crystal, space group, system, functional, remark, result, measured
Ga2InSb3, #119, "(100) biaxial strain, ε∥ = +2.4%, ε⊥ = 0", DFT-PBEsol, without LO-TO splitting, highest phonon wavenumber at q = 0 (without LO–TO splitting) 199 cm^-1, -
In2O6ScY, #146, -, MACE-MPA-0 (machine-learned potential), -, average volume per atom 13 Å³/atom, -
AlCuTe2, -, "two-dimensional (2D) nanosheet, in-plane uniaxial ε = +1.5%, ⊥ shortest lattice translation", HSEsol, -, computed Eg (direct) 1.844 eV, -
O4SiTi, #216, with the lattice vectors of ZrSiO4, hybrid DFT (HSE06), -, computed Eg (direct) 5.227 eV, -
rock-salt BrNa, #225, -, GW (G₀W₀@LDA), -, computed Eg (direct) 6.545 eV, optical gap = 6.7 eV (lowest absorption peak)
Ag3AsCa3P2, #174, -, PET-OMat-S (machine-learned potential), -, average volume per atom 21 Å³/atom, -
BaSrIrO4, I4mm, -4.5% uniaxial strain along [100], DFT-PBE, doubtful, elastic strain energy 7.850 meV atom⁻¹, -
O6SnSr2Zr, #83, -, DFT-PBEsol, -, E_f -2.9 eV/atom, -
Mo2O3S3, #12, P = 7.5 GPa, DFT-PBEsol, -, a-axis length 8.322 Å; unit-cell edge length b 9.163 Å; lattice parameter c 3.712 Å; ρ 3.943 g/cm^3; avg. NN distance rNN 2.021 Å; shortest O–neighbor distance in the first coordination shell 1.851 Å, -
AlB3N4, #25, P = 1 GPa, PBE+D3(BJ), -, average volume per atom 10 Å³/atom, -
K2AgAlCl6, Fm-3m, -0.8% biaxial strain in the (001) plane, DFT-PBE, doubtful, hole effective mass (harmonic mean over directions) 0.996 mₑ, -
rock-salt NTi, -, P = 9 GPa, GFN1-xTB (tight binding), -, average volume per atom 9 Å³/atom, NTi (Fm-3m) at ambient pressure: volume = 9.49 Å³/atom (diffraction)
Bi3GeSbTe7, #156, -, rev-vdW-DF2, -, E_f -0.2 eV/atom, -
beta-Ti, -, -, DFT (r2SCAN), -, D(E) averaged from about 0.2 eV below to about 0.2 eV above EF 1.237 states/eV per atom; ⟨vF⟩ 3.431 10⁵ m/s; DOS spin polarization near EF 9.93 %; shear modulus (VRH average) 12.86 GPa; isotropic Young's modulus in the Voigt–Reuss–Hill (VRH) scheme 37.02 GPa; elastic stiffness constant C11 140.3 GPa, "shear modulus = 15.3 GPa (β (bcc), 1273 K, average computed from measured single-crystal constants); Ti (P63/mmc): Young's modulus = 120 GPa (typical value)"
Cl3CuLi2, #164, P = 6 GPa, DFT-PBEsol, -, (V − V0)/V0 -9.652 %, -
N2SnZn, #160, with the lattice vectors of ZnGeN2, PBE0, -, computed Eg (direct) 0.799 eV, -
AlAsInP, #25, P = 0.5 GPa, DFT-PBE, -, lowest optical-branch frequency at the BZ center (negative for an imaginary mode) 79.22 cm^-1, -
Al2BaO6Sn, #155, P = 4 GPa, SevenNet-l3i5 (machine-learned potential), -, average volume per atom 11 Å³/atom, -
As3Mo4P2W, #8, under biaxial strain of +1% in the (010) plane, DFT-PBE, -, longest Mo–neighbour distance in the first coordination sphere 2.610 Å; out-of-plane strain ε⊥ for the (010) orientation -0.828 %, -
As3In4P, #215, -, MACE-MPA-0+D3(BJ) (machine-learned potential), -, E_f -0.2 eV/atom, -
Mg2MnNi, #185, -, DFT-PBE, -, E_f 0.0 eV/atom, -
Cd2Zn2Se2TeS, P3, -, DFT-PBEsol, -, E_f -0.6 eV/atom, -
LiMn2NaO4, #3, -, DFT-PBEsol, -, shortest O–neighbor distance in the first coordination shell 1.879 Å; longest O–neighbour distance in the first coordination sphere 2.342 Å, -
NiPS3, #12, under biaxial strain of -0.75% in the (001) plane, rVV10, -, longest Ni–neighbour distance in the first coordination sphere 2.458 Å; out-of-plane strain ε⊥ for the (001) orientation 0.365 %, -
WTiC2, P3m1, -, MS2, -, D(E) averaged from about 0.4 eV below to about 0.4 eV above EF 0.500 states/eV per atom, -
O10SbTa3, #99, -, PW91, -, computed electronic band gap 1.5 eV, -
Ge3PbSe4, #6, -, rev-vdW-DF2, -, average volume per atom 25 Å³/atom, -
C4Ge2Si5Zr, #25, -, GFN1-xTB (tight binding), doubtful: it relaxed to a cell whose proportions differ from the given one's by over 8%, computed electronic band gap 0.1 eV, -
GeSi11, #115, under biaxial strain of +3.6% in the (001) plane, DFT-PBE, -, a-axis length 4.023 Å; lattice parameter c 16.00 Å; ρ 2.446 g/cm^3; avg. NN distance rNN 2.410 Å; shortest Si–neighbor distance in the first coordination shell 2.405 Å; longest Si–neighbour distance in the first coordination sphere 2.442 Å, -
CdGeN2, #160, under biaxial strain of +2% in the (0001) plane, DFT-PBE, -, D(E) averaged from about 0.2 eV below to about 0.2 eV above EF 0.144 states/eV per atom; elastic strain energy 6.421 meV atom⁻¹; average in-plane stress (tensile positive) 3.640 GPa, -
SnSe, -, "sheet, +1% biaxial strain in its plane", HSE06@PBE, -, computed electronic band gap 1.2 eV, -
Be3F9NaNi, #188, -, PBE+U, -, average volume per atom 12 Å³/atom, -